orthorhombic intermetallic NiCu2Al (#65)
functional: DFT-LDA
density of states N(E) averaged over approximately EF ± 0.2 eV: 0.511 states/eV per atom
avg. Fermi velocity vF: 4.754 10⁵ m/s

tetragonal GaS (gallium monosulfide) (#140), at p = 2 GPa
functional: r2SCAN meta-GGA
calculated bandgap: 0.24 eV
measured: GaS (β) at ambient pressure: band gap = 2.5 eV (indirect)

Ruddlesden–Popper Sr3Ti2O7, +1% biaxial strain parallel to (001)
functional: PET-OMAD-S (machine-learned potential)
energy difference ΔE with respect to the unstrained lattice: 2.352 meV per atom
⟨σ∥⟩ (tension positive): 2.802 GPa

orthorhombic intermetallic WMoIrPt (#25)
functional: SevenNet-0 (machine-learned potential)
compression modulus: 306 GPa

cubic Se (elemental selenium) (#221)
functional: PBE+D3(BJ)
remark: doubtful
density of states N(E) averaged over approximately EF ± 0.2 eV: 0.478 states/eV per atom
avg. Fermi velocity vF: 16.36 10⁵ m/s

RhPt2Ni (P3m1)
functional: DFT-LDA
density of states N(E) averaged over approximately EF ± 0.2 eV: 1.840 states/eV per atom
avg. Fermi velocity vF: 2.644 10⁵ m/s
electron spin polarization in an energy window around EF: -21.97 %
max. atomic spin moment ms: 0.837 Bohr magnetons

InTe2 (P-3m1)
functional: PW91
atomic volume: 31.5 Å³/atom

tetragonal Ca3LaSi8 (calcium lanthanum silicide) (#115), cell parameters taken from Ca3LaGe8
functional: r2SCAN meta-GGA
remark: doubtful
density of states N(E) averaged over approximately EF ± 0.4 eV: 0.306 states/eV per atom

AlOCl (aluminum chloride oxide), 2D sheet, cell parameters taken from VOCl
functional: HSE06 hybrid DFT
calculated direct band gap: 7.109 eV

rhombohedral SnSi6C7 (#160), ε_[0001] = -2.25%, uniaxial
functional: DFT (PBEsol)
strain averaged over the two transverse directions: 0.280 %

tetragonal Mn3PdN (manganese palladium nitride) (#115), cell parameters taken from Mn3AgN
functional: DFT (PBEsol)
net spin moment: 0.00 μB per atom

trigonal TiO2 (titanium(IV) oxide) (#154), (0001)-plane biaxial strain: +1.6%, cell clamped out of plane
functional: DFT (PBEsol)
nearest-neighbor distance averaged over all atoms: 1.821 Å
minimum first-shell coordination distance d_min of Ti: 1.821 Å
distance from titanium to the furthest atom in its first coordination sphere: 1.821 Å

orthorhombic CdSnO3 (cadmium metastannate) (#62), ε_[010] = +0.75%, uniaxial
functional: DFT (PBE)
CBM effective mass: 0.14 m_e

orthorhombic CdTiH3F3 (#47), ε_[010] = +2.4%, uniaxial
functional: rev-vdW-DF2
density of states N(E) averaged over approximately EF ± 0.2 eV: 0.140 states/eV per atom
electron spin polarization in an energy window around EF: 67.94 %
max. atomic spin moment ms: 0.370 Bohr magnetons

tetragonal BaCaZr2O6 (barium calcium zirconium oxide) (#123)
functional: DFT-LDA
mass per unit volume: 5.516 g/cm^3
nearest-neighbor distance averaged over all atoms: 2.201 Å
lattice parameter along the a axis: 4.095 Å
c: 8.184 Å
average Zr-site bond length (6 nearest neighbors): 2.047 Å

tetragonal Ti2CN (#123), at p = 2 GPa
functional: DFT (PBEsol)
lattice parameter along the a axis: 2.996 Å
c: 4.241 Å
mass per unit volume: 5.312 g/cm^3
nearest-neighbor distance averaged over all atoms: 2.118 Å
minimum first-shell coordination distance d_min of N: 2.118 Å
distance from nitrogen to the furthest atom in its first coordination sphere: 2.121 Å

TiNbN2 (P4/mmm), +1% uniaxial strain along [110], other dimensions held
functional: r2SCAN meta-GGA
calculated bandgap: 0.00 eV

tetragonal BaFe2PSb (#107)
functional: DFT (PBE)
remark: doubtful: it includes the strain energy of another functional's geometry
formation enthalpy: -0.45 eV per atom

monoclinic ScInN2 (scandium indium nitride) (#12), uniaxially strained by +2.4% along [001], zero transverse strain
functional: DFT (PBE)
remark: doubtful
energy difference ΔE with respect to the unstrained lattice: 6.433 meV per atom

half-Heusler titanium cobalt antimonide, at p = 6 GPa
functional: DFT (PBEsol)
remark: without LO-TO splitting
highest-frequency Γ mode without LO–TO splitting: 283 cm^-1
measured: TiCoSb (half-Heusler, F-43m) at ambient pressure: highest zone-centre phonon = 264 cm⁻¹ (300 K, Raman spectroscopy)

CaO (burnt lime)
functional: DFT (PBE)
arithmetic mean of the Voigt and Reuss shear moduli: 78.47 GPa
E_VRH: 190.1 GPa
elastic stiffness constant C11: 213.9 GPa
elastic stiffness constant C12: 57.72 GPa
elastic stiffness constant C44: 78.73 GPa
measured: shear modulus = 81.4 GPa (rock salt, 298 K, Hill average of single-crystal constants, ultrasonic pulse), Young's modulus = 181 GPa (polycrystal, 273 K), C11 = 223 GPa (NaCl type, single crystal, 298 K), C12 = 60 GPa, C44 = 81 GPa (NaCl type, single crystal, 298 K, adiabatic)

GeSnSTe (P4/mmm), at 3 GPa
functional: r2SCAN meta-GGA
volumetric strain: -4.952 %

monoclinic HfNiGeSi (#6), -1.2% biaxial strain parallel to (001)
functional: PET-OMat-S (machine-learned potential)
energy difference ΔE with respect to the unstrained lattice: 2.363 meV per atom
⟨σ∥⟩ (tension positive): -2.023 GPa

Hf2SnSiO8 (I-4m2), -4.5% biaxial strain in the (110) plane
functional: r2SCAN meta-GGA
calculated bandgap: 4.58 eV

tetragonal Bi2ScAlO6 (bismuth scandium aluminum oxide) (#123)
functional: HSE06 hybrid DFT
calculated bandgap: 1.86 eV

cubic perovskite KBiO3 (Pm-3m)
functional: LAK
formation enthalpy: -1.26 eV per atom

CrSSe, 2D sheet, cell parameters taken from VSSe
functional: DFT (PBE)
density of states N(E) averaged over approximately EF ± 0.2 eV: 0.811 states/eV per atom
electron spin polarization in an energy window around EF: 84.89 %
max. atomic spin moment ms: 2.405 Bohr magnetons

rhombohedral TaBiBr (tantalum bismuth bromide) (#160), at p = 1 GPa
functional: optB88-vdW
density of states N(E) averaged over approximately EF ± 0.2 eV: 0.664 states/eV per atom

monoclinic CoPdSi2 (cobalt palladium silicide) (#4)
functional: PW91
calculated bandgap: 0.00 eV

trigonal HgZnS2 (mercury zinc sulfide) (#156), +2% biaxial strain parallel to (11-20)
functional: r2SCAN meta-GGA
energy difference ΔE with respect to the unstrained lattice: 6.153 meV per atom
⟨σ∥⟩ (tension positive): 2.192 GPa

CaAu2In (Fm-3m)
functional: r2SCAN meta-GGA
atomic volume: 21.3 Å³/atom

MgGe3O4 (P4mm)
functional: DFT-LDA
CBM effective mass: 0.42 m_e